First-principles data

Zn7SrO8 (space group P3m1), fixed CaZn7O8 cell by vdW-DF-cx → m_e* 0.19 mₑ
Y3CoC4 (space group C2/m) by HSE06 → computed bandgap 0.00 eV
EuAgAl3 (space group I4mm) by PBEsol+U → DOS near E_F (about ±0.2 eV) 0.401 states/eV per atom, spin polarization near the Fermi level 3.78 %, max. atomic spin moment m_s 6.720 μB
Al7Co2Mn2 (space group C2/m), +1% equibiaxial strain in (001) by r²SCAN → first-shell Al bond distance (max.) 2.915 Å, relative change in the (001) interplanar spacing -0.479 %
NiRh4Sr2P3 (space group P-4m2), +1% equibiaxial strain in (100) by GGA-PBEsol → net spin moment 0.04 Bohr magnetons per atom
MgSnPbTe3 (space group Imm2), +2% equibiaxial strain in (100) by SCAN0 → computed smallest direct gap 1.822 eV
Cu4O3 (space group I4_1/amd), -2.4% equibiaxial strain in (110) by HSE06 (remark: doubtful) → computed bandgap 1.77 eV [experiment: Cu4O3 (I41/amd): band gap 1.34 eV (film, UV-visible transmission)]
TiAlLaO5 (space group C2/c), fixed LaAlSiO5 cell by r²SCAN → hole eff. mass (directional harmonic avg.) 2.985 mₑ, median energy of optical transitions 8.975 eV
CuAl2S3I (space group Cm) by DD-RSH-CAM → computed bandgap 3.53 eV
stannite ZnCu2GeS4 (space group I-42m), +1% axial strain in the [001] direction by HSE06 → lattice constant a 5.275 Å, c-axis lattice parameter 10.82 Å, volumetric mass density 4.341 g/cm³, average nearest-neighbor distance 2.271 Å, minimum first-shell coordination distance d_min of Cu 2.309 Å, first-shell Cu bond distance (max.) 2.309 Å [experiment: unstrained ZnCu2GeS4 (I-42m): a = 5.342 Å (reported as stannite, Cu/Zn disorder likely, X-ray diffraction); unstrained ZnCu2GeS4 (stannite, I-42m): density 4.354 g/cm³ (300 K, X-ray)]
Co5Ti (space group Cm), -0.75% equibiaxial strain in (010) by GGA-PBEsol → net spin moment 0.85 Bohr magnetons per atom
In2SrAs2 (space group R-3m) by SevenNet-l3i5 (machine-learned potential) → lowest optical phonon frequency at Γ (imaginary shown as negative) 46.88 cm⁻¹
Ga2Li2Y (space group I4/mmm) by r²SCAN → volumetric mass density 4.380 g/cm³, average nearest-neighbor distance 2.603 Å, lattice constant a 4.418 Å, c-axis lattice parameter 9.410 Å, mean bond length between the Li site and its 5 nearest neighbours 2.473 Å
Mo3W2Ta3 (space group Pmmm), +1% equibiaxial strain in (001) by rev-vdW-DF2 → V/N 16.6 Å3/atom
TaW3Co8 (space group P-4m2) by HSE12 → net spin moment 1.61 Bohr magnetons per atom
CdCo2Fe (space group P4/mmm) by r²SCAN → V/N 13.4 Å3/atom
Na2H4GaO4Cl (space group P4/nmm) by GGA-PBEsol (remark: without LO-TO splitting) → highest-frequency Γ mode without LO–TO splitting 3499 cm⁻¹
Si2H6Cl5SeTa (space group Cmc21) by vdW-DF-cx (remark: doubtful: it includes the strain energy of another functional's geometry) → formation energy -0.68 eV per atom
InCuPb2O3S (space group P4/nmm) by HSE06 → computed smallest direct gap 1.385 eV, median energy of optical transitions 5.803 eV
VYbO4 (space group I4_1/amd) by HSE06 (remark: 4f levels left out) → computed bandgap 4.54 eV [experiment: band gap 3.79 eV (optical absorption)]
Al3Ga3P4As2 (space group P3m1) by r²SCAN+rVV10 → m_e* 0.35 mₑ
In2Ga3Al2P7 (space group R3m), +1.5% uniaxial strain along [1-100] by r²SCAN → V/N 22.0 Å3/atom
SnZnCuAgSe4 (space group C2), C2 configuration by PET-OMat-S (machine-learned potential) → V/N 25.5 Å3/atom
Ni2Mg (space group Fd-3m) by EAM (force field) → polycrystalline longitudinal sound velocity 5.975 km/s, transverse sound velocity v_t of the polycrystalline aggregate 2.976 km/s, Debye temperature Θ_D from the average sound velocity 405.4 K
CuLaCa2Se4 (space group Cmmm) by PET-OMAD-S (machine-learned potential) → modulus of rigidity (Hill average) 11.80 GPa, Young's modulus E in the Hill approximation 32.76 GPa, Poisson's ratio (Hill) 0.388, polycrystalline longitudinal sound velocity 3.539 km/s, transverse sound velocity v_t of the polycrystalline aggregate 1.515 km/s, Debye temperature Θ_D from the average sound velocity 176.4 K
Zr6CuGa2 (space group P-62m) by MACE-MPA-0 (machine-learned potential) → formation energy -0.34 eV per atom
zinc-blende HgSe (space group F-43m) by GGA-PBEsol → modulus of rigidity (Hill average) 14.46 GPa, Young's modulus E in the Hill approximation 39.66 GPa, C11 61.56 GPa, C12 46.48 GPa, C44 22.31 GPa, Poisson's ratio (Hill) 0.372 [experiment: shear modulus 14.8 GPa (isotropic average of measured elastic constants), C11 69 GPa (0 K, 10 MHz ultrasonic pulse-echo), C12 44 GPa (300 K), C44 22 GPa (cubic), Poisson's ratio 0.361 (isotropic average of measured elastic constants)]
GaPd8Ni2 (space group C2/m), FM state by GGA-PBEsol → lattice constant a 13.59 Å, lattice constant b 3.868 Å, c-axis lattice parameter 5.994 Å, volumetric mass density 11.36 g/cm³, average nearest-neighbor distance 2.612 Å, conventional unit cell angle β 105.6 °
NbZr2SiC4 (space group P3m1) by MACE-MPA-0 (machine-learned potential) → lowest optical phonon frequency at Γ (imaginary shown as negative) 62.33 cm⁻¹
HgAu2SiSSe3 (space group Cm) by r²SCAN (remark: doubtful: it relaxed to a cell whose proportions differ from the given one's by over 8%) → V/N 25.4 Å3/atom
W2CaO6 (space group P-31m) by r²SCAN → formation energy -2.41 eV per atom
InAgSr (space group P-62m) by HSE06 → DOS near E_F (about ±0.2 eV) 0.520 states/eV per atom